Computed values

| compound | space group | case | functional | remark | result | lab value |
|---|---|---|---|---|---|---|
| barium nickel fluoride BaNi2F6 | P-31m, trigonal | (10-11) surface | r²SCAN+U | - | surface energy 0.5 J/m² | - |
| SnGe2O6 | P4_2/mnm, tetragonal | - | r²SCAN+rVV10 | - | shear modulus 126 GPa; Young's modulus 322 GPa | - |
| rubidium vanadium oxide Rb2VO3 | Cmcm, orthorhombic | - | HSE06, on the structure from r²SCAN+U | - | electronic permittivity 3.22 | - |
| silver cobalt fluoride AgCoF6 | P-1, triclinic | temperature: 300 | Boltzmann equation in r²SCAN | - | mean width of the phonons, as a share of their frequency, in r2SCAN at 300 K 3.0 %; share of the lattice thermal conductivity that is tunnelling between modes at 300 K by the Boltzmann equation in r2SCAN 6.32 % | - |
| Ni-Rh-Ga compound Ni3RhGa4 | P4/mmm, tetragonal | (104) surface, NM calculation | r2SCAN | - | surface energy 1.2 J/m² | - |
| indium tin sulfide InSnS3 | P-31m, trigonal | (0001) surface | r²SCAN+rVV10 | - | surface energy 0.1 J/m² | - |
| ZnSnSbP | Cc | - | AMSET without the carriers' screening of phonons (r²SCAN's bands fitted to HSE06's, with spin-orbit coupling) | - | Seebeck coefficient with 10¹⁹ holes per cm³ at 600 K by AMSET 287 μV/K; rate at which polar phonons scatter holes in the pure crystal at 600 K 22.1 per ps; share of polar phonons in the pure crystal's scattering of holes at 600 K 82 % | - |
| Ca3Sb2O | Cmcm, orthorhombic | - | r²SCAN+rVV10 | - | formation energy -1.8 eV per atom | - |
| orthorhombic Sb2Se3 | Pnma, orthorhombic | - | r²SCAN+rVV10 | - | shear modulus 14 GPa; Young's modulus 36 GPa | - |
| Ba4OF3 | R-3m, rhombohedral | - | r2SCAN | - | shear modulus 23 GPa; Young's modulus 59 GPa | - |
| SrGeTeO6 | P312, trigonal | compare: elements | RPBE | - | volume in RPBE 14.45 Å³ per atom; formation energy in RPBE -1.617 eV per atom | volume = 13.34 Å³/atom (diffraction) |
| InGa3O6 | Cm | - | r2SCAN | without LO-TO splitting | highest zone-center phonon 769 cm⁻¹ | - |
| vanadium iron aluminum boride VFe2AlB4 | Pmmm, orthorhombic | (103) surface | r2SCAN | - | work function 4.6 eV | - |
| scandium tin phosphide Sc2SnP | P6_3/mmc, hexagonal | (20-21) surface | r2SCAN | - | surface energy 1.0 J/m² | - |
| calcium copper nitride Ca2CuN2 | I4/mmm, tetragonal | - | r²SCAN+rVV10 | - | formation energy -0.7 eV per atom | - |
| ordered YSe0.8S0.2 | I4/mmm, tetragonal | - | r²SCAN+rVV10 | - | bulk modulus 89 GPa | - |
| AgCu2SbS4 | Pmn2_1, orthorhombic | - | r²SCANh | - | formation energy -0.3 eV per atom | - |
| silver magnesium indium telluride AgMgInTe3 | Cm, monoclinic | - | r²SCAN+rVV10 | - | volume 33 Å³ per atom | - |
| strontium calcium silicide SrCaSi | Pnma, orthorhombic | - | r²SCAN with the gap of HSE06, with independent particles | - | highest principal long-wave refractive index 3.51; energy of the single oscillator that stands for its dispersion 2.6 eV | - |
| NaBaLaWO6 | Pnnn, orthorhombic | - | r2SCAN | - | density 6.37 g/cm³; energy above competing phases 82 meV/atom; cohesive energy 6.06 eV/atom | - |
| Lu2(CN2)3 | R-3c, rhombohedral | - | DD-RSH-CAM with spin-orbit coupling | - | calculated band gap 6.9 eV | - |
| hafnium germanide HfGe2 | Cmcm, orthorhombic | - | r2SCAN | - | product of λ and the phonons' mean square energy in r2SCAN 119 meV²; logarithmic mean energy of the phonons that couple 16.3 meV | - |
| Ba2InSbO6 | Fm-3m, cubic | - | strained cells' stresses (r²SCAN) | - | longitudinal modulus, as AMSET was given it 270 GPa | - |
| Ag6VF12 | R-3 | (11-20) surface | r2SCAN | - | surface energy 0.3 J/m² | - |
| strontium lanthanum gallium oxide SrLaGaO4 | Cmcm, orthorhombic | - | HSE06 | - | magnetic moment 0.0 μB per atom | - |
| rubidium tin telluride RbSnTe3 | P-1, triclinic | - | HSE06 with independent particles, at long wavelengths | - | long-wave birefringence by independent particles on HSE06's bands 0.518; long-wave refractive index by independent particles on HSE06's bands 2.86 | - |
| Sn5Te6 | C2/m | temperature: 300 | Boltzmann equation in PBEsol | - | mean width of the phonons, as a share of their frequency, at 300 K by the Boltzmann equation in PBEsol 2.94 % | - |
| SrSbBr | C2/m | - | r²SCAN+rVV10 | - | formation energy -1.7 eV per atom | - |
| zinc vanadium oxide ZnV2O4 | I4_1/a, tetragonal | - | r²SCAN+U | without scattering by spins | lattice thermal conductivity along a at 300 K by the Boltzmann equation in r2SCAN+U 26.21 W/(m K); lattice thermal conductivity along b at 300 K by the Boltzmann equation in r2SCAN+U 26.21 W/(m K); lattice thermal conductivity along c at 300 K by the Boltzmann equation in r2SCAN+U 28.07 W/(m K); lattice thermal conductivity in its best direction at 300 K by the Boltzmann equation in r2SCAN+U 28.07 W/(m K); mean lattice thermal conductivity with one isotope of each element at 300 K by the Boltzmann equation in r2SCAN+U 27.28 W/(m K) | - |
| TiMn2 | P63/mmc | - | r2SCAN | - | density 6.16 g/cm³; energy above competing phases -46 meV/atom; cohesive energy 3.85 eV/atom; states at Fermi level 0.56 per eV per atom | - |
| Mn-Al compound Mn5Al | C2/m, monoclinic | wavelength: 633, thickness: 10 | r²SCAN, for the best-conducting or the mean polarisation | above a zero of ε1 at 1.47 eV that is too damped to count | energy of the lowest plasmon for the best-conducting or the mean polarisation 15.11 eV | - |
| cadmium manganese oxide Cd6MnO8 | Fm-3m, cubic | - | r2SCAN | - | largest atomic moment 2.62 μB; magnetisation 0.00 T; lead of parallel spins over the best other order -4 meV per magnetic atom | - |